Simulation summary

Fe2CoNi (I4/mmm, No. 139) by PBE => volume 11.3 Å3/atom
Ta2Nb2OSe7, ultrathin sheet by PBEsol => mean nearest-neighbor separation 2.408 angstrom, out-of-plane distance between the outermost atoms 3.427 angstrom, length of lattice vector a 6.736 angstrom, lattice parameter b 11.67 angstrom, O-site bond length averaged over the 3 nearest neighbours 2.060 angstrom
ordered TaAs0.5P0.5 (Imm2, No. 44), uniaxial strain ε = +4.5% along [010] by MACE-MPA-0 (machine-learned potential) => volume 16.8 Å3/atom
CrTe2, sheet, +1% uniaxial strain in its plane, at right angles to a shortest lattice vector by PBEsol => mean nearest-neighbor separation 2.669 angstrom, out-of-plane distance between the outermost atoms 3.297 angstrom, min. Cr–1NN distance 2.669 angstrom, maximum distance from Cr to its first-shell neighbors 2.676 angstrom, lateral strain ε_lat (in-plane) -0.501 %
yttrium niobate (YNbO4) (P-4m2, No. 115), under an applied pressure of 3 GPa by LDA (remark: doubtful) => mean nearest-neighbor separation 2.065 angstrom, min. O–1NN distance 1.992 angstrom
ordered Sn0.6Ge0.4 (P4/mbm, No. 127) by PBEsol (remark: doubtful: it includes the strain energy of another functional's geometry) => formation energy from the elements 0.13 eV per atom
Ru5Si3 (Pbam, No. 55), uniaxial strain ε = +2.4% along [001] by PET-OMat-S (machine-learned potential) => volume 13.2 Å3/atom
CdSc2O4 (I-4), at 4 GPa by r²SCAN => calculated band gap 3.51 eV
RuAl2 (Fddd), +2% uniaxial strain along [100] by LDA => calculated band gap 0.16 eV; vs measured: unstrained RuAl2 (Fddd): band gap 0.3 eV (polycrystal, 95% dense, Arrhenius fit of resistivity above 500 K)
Pb2Sn4SSe5 (Cm), -1.5% uniaxial strain along [001], other dimensions held by HSE06@PBE (remark: doubtful: the step to a band edge, which was taken from another method's bands, may not hold here) => calculated E_g^dir 0.337 eV
PdNiGe2 (Pmn21, No. 31), under biaxial strain of +1.2% in the (001) plane by PBEsol => N(E) within ~0.2 eV of E_F 0.282 states/eV per atom, strain energy 2.474 meV per atom, direction-averaged in-plane stress σ_ip (positive for tension) 2.194 GPa
TiGeO4 (Pnc2) by LAK (remark: doubtful: it includes the strain energy of another functional's geometry) => formation energy from the elements -2.60 eV per atom
TbNiGe (Pnma, No. 62) by PBE => formation energy from the elements -0.79 eV per atom
CrFe3O6 (R3, No. 146) by LDA => net magnetic moment μ 0.20 μB per atom
ordered ScIn0.5Ga0.5O3 (R3, No. 146) by PBEsol => calculated E_g^dir 3.857 eV
CoAg2Cu (P-6m2, No. 187), (0001) biaxial strain, ε_∥ = +1%, ε_⊥ = 0 by PBE => N(E) within ~0.2 eV of E_F 0.706 states/eV per atom, average electron speed at the Fermi level 4.424 10⁵ m/s, spin polarization near E_F -54.97 %, maximum local spin moment 1.829 μ_B, strain energy 2.219 meV per atom, direction-averaged in-plane stress σ_ip (positive for tension) 2.768 GPa